{"compound": "marcasite-type OsSb2", "system": "based on the r2SCAN crystal structure", "method": "an optimally tuned hybrid with spin-orbit coupling", "calculated min. direct gap [eV]": 0.97}
{"compound": "CsVO3", "space_group": "#57", "system": "based on the r2SCAN crystal structure", "method": "CAM-B3LYP", "calculated min. direct gap [eV]": 7.94}
{"compound": "orthorhombic PdS2", "method": "r2SCAN0", "calculated min. direct gap [eV]": 2.98}
{"compound": "rocksalt BaSe", "method": "r2SCANh", "calculated min. direct gap [eV]": 3.14, "observed": "smallest direct gap = 3.66 eV (NaCl structure, 2 K, at X)"}
{"compound": "ferroelectric Sn2P2S6", "system": "based on the r2SCAN crystal structure", "method": "r2SCANh", "calculated min. direct gap [eV]": 2.97}
{"compound": "IrSb3", "space_group": "#204", "system": "based on the r2SCAN crystal structure", "method": "DD-RSH-CAM", "calculated min. direct gap [eV]": 0.50}
{"compound": "chalcopyrite ZnSnAs2", "system": "lattice parameters and atomic positions from r2SCAN+rVV10", "method": "TASK", "calculated min. direct gap [eV]": 0.83, "observed": "band gap = 0.7 eV (polycrystal, thermal gap from Arrhenius slope of high-temperature conductivity)"}
{"compound": "Cs2Hg3I8", "space_group": "#8", "method": "r2SCANh", "calculated min. direct gap [eV]": 2.74}
{"compound": "macedonite (PbTiO3)", "system": "based on the r2SCAN crystal structure", "method": "TASK", "calculated min. direct gap [eV]": 3.65}
{"compound": "AlN", "system": "based on the r2SCAN crystal structure", "method": "evGW0", "calculated min. direct gap [eV]": 6.56, "observed": "band gap = 6.2 eV (wurtzite, 298 K)"}
{"compound": "orthorhombic Ag2CrO4", "system": "based on the r2SCAN crystal structure", "method": "B3LYP", "calculated min. direct gap [eV]": 2.88}
{"compound": "Ba2B6O9(OH)4", "space_group": "#4", "method": "revTPSS", "calculated min. direct gap [eV]": 5.67}
{"compound": "AgAlTe2", "space_group": "#122", "system": "lattice parameters and atomic positions from r2SCAN+rVV10", "method": "PBE0", "calculated min. direct gap [eV]": 2.74, "observed": "band gap = 2.2 eV (chalcopyrite)"}
{"compound": "AgIO3", "space_group": "Pca21", "system": "on the r2SCAN+rVV10 structure", "method": "CAM-B3LYP", "calculated min. direct gap [eV]": 7.03, "observed": "band gap = 3.4 eV (approximate value)"}
{"compound": "ZnTe", "space_group": "F-43m", "method": "HSE06, corrected for spin-orbit coupling", "calculated min. direct gap [eV]": 1.84, "observed": "band gap = 2.26 eV (298 K)"}
{"compound": "tetragonal TlS", "space_group": "#140", "method": "r2SCAN, corrected for spin-orbit coupling", "calculated min. direct gap [eV]": 1.08, "observed": "TlS (TlS II, α-NaFeO2 type, R-3m): optical gap = 1.0 eV (298 K, high-pressure phase retained at ambient pressure, uncertainty 0.1 eV, optical absorption)"}